Simulation summary

[r2SCAN meta-GGA] Mn₃FePt₂ [P4/mmm]: magnetic moment = 2.45 μB/atom
[mBEEF] HfMoSn₂Se₈ [C2/m]: magnetic moment = 0.16 μB/atom
[DFT-LDA] MnFeGe₂ [P4/mmm], keeping the MnFeSi₂ lattice: magnetic moment = 0.06 μB/atom
[r2SCAN meta-GGA] gaspéite (NiCO₃) (remark: not the ground state): magnetic moment = 0.40 μB/atom
[r2SCAN meta-GGA] cubic BaFeO₃ [Pm-3m]: magnetic moment = 0.80 μB/atom; vs experimental value: saturation moment per atom 0.7 μB (cubic perovskite, powder, in a saturating field, magnetisation)
[rVV10] Mo₄ReS₉Te [Cm], (001) in-plane biaxial strain of -2.4%, no out-of-plane cell relaxation: magnetic moment = 0.00 μB/atom
[DFT (PBEsol)] Ba₂SrRuS₆ [I4/m], at a pressure of 3 GPa: magnetic moment = 0.00 μB/atom
[DFT (PBEsol)] YUO4 [P4/mmm], +2.4% biaxial strain in the (001) plane: magnetic moment = 0.17 μB/atom
[r2SCAN meta-GGA] CoPd₄Ni₂Cu [P4mm], ε_biax = -1% in the (001) plane (remark: doubtful: the k-mesh, or the interpolation on it, may be too coarse): magnetic moment = 0.60 μB/atom
[r2SCAN meta-GGA] KPrS₂ [R-3m], ε_biax = +0.8% in the (0001) plane: magnetic moment = 0.50 μB/atom
[WC] rhombohedral BiFeO3 [R3c], -2% biaxial strain in the (11-20) plane: magnetic moment = 0.00 μB/atom; vs experimental value: BiFeO3 (perovskite): saturation moment per atom 0.01 μB (in a saturating field, 5 K, weak ferromagnetism of canted antiferromagnet, epitaxial film, SQUID magnetometry)
[DFT (PBEsol)] Y2FeCo3 [R-3m]: magnetic moment = 0.73 μB/atom
[HSE06 hybrid DFT] Nb₂RuIrO₈ [Imm2], ε_biax = +1% in the (001) plane: magnetic moment = 0.08 μB/atom
[optPBE-vdW] CePdIn₂ [Cmcm]: magnetic moment = 0.19 μB/atom; vs experimental value: saturation moment per atom 0.4 μB (powder, 4.2 K, Faraday balance)
[vdW-DF-cx] MnTaO4 [P2/c]: magnetic moment = 0.67 μB/atom
[DFT (PBEsol)] NiCrSb2 [P63/mmc] (remark: not the ground state): magnetic moment = 0.53 μB/atom